## AgGaSeS (Pmm2)
DFT-HSE06 results
calculated minimum direct band gap: 1.09 eV
volumetric mass density: 5.14 g/cc
formation energy with respect to competing phases: 40 meV atom⁻¹
measured: AgGaSeS (alloy, I-42d): band gap 2.33 eV (nanostructure, UV-vis absorption edge extrapolation)

## LuSiB₃O₈ (P2₁/c, #14)
DFT-HSE06 results
calculated minimum direct band gap: 7.63 eV

## BiScO3 (R3c)
DFT-r2SCAN results
calculated minimum direct band gap: 3.69 eV

## ZnNiF₆ (R3̄, #148)
DFT-r2SCAN results
calculated minimum direct band gap: 1.89 eV

## sodium nitrate (NaNO₃) (Cc, #9)
DFT-PBEsol results
calculated minimum direct band gap: 3.41 eV

## Hg₆(PF₆)Te₄F₃ (I4/m, #87)
DFT-HSE06 results
calculated minimum direct band gap: 3.11 eV

## sodium scandium tetrafluoride (NaScF₄) (Cc, #9)
DFT-HSE06 results
calculated minimum direct band gap: 8.49 eV

## CaBr₂O₄ (Fddd, #70)
DFT-HSE06 results
calculated minimum direct band gap: 3.06 eV

## CaIn₂Te₄ (I422, #97)
DFT-HSE06 results
calculated minimum direct band gap: 1.65 eV
calculated SOC-corrected band gap: 1.19 eV

## InGaAl₃As₅ (P1, #1)
DFT-HSE06 results
calculated minimum direct band gap: 2.11 eV

## PbLuCuS₃ (Cmcm, #63)
DFT-HSE06 results
calculated minimum direct band gap: 2.62 eV
volumetric mass density: 7.09 g/cc
formation energy with respect to competing phases: -3 meV atom⁻¹
measured: PbLuCuS3 (phase not stated): density 7.124 g/cm³ (orthorhombic, calculated from X-ray cell)

## Ge₃Te₂Se (P3m1, #156)
DFT-HSE06 results
calculated minimum direct band gap: 1.02 eV

## Rb₂Sn₂O₃ (R3̄m, #166)
DFT-HSE06 results
calculated minimum direct band gap: 1.65 eV

## KMnSb (Cmcm)
r2SCAN+rVV10 results
calculated minimum direct band gap: 1.12 eV

## cesium sodium bismuth chloride (Cs₂NaBiCl₆) (Fm3̄m, #225)
r2SCAN+rVV10 results
calculated minimum direct band gap: 4.35 eV

## KZnP (P6̄m2, #187)
DFT-HSE06 results
calculated minimum direct band gap: 1.75 eV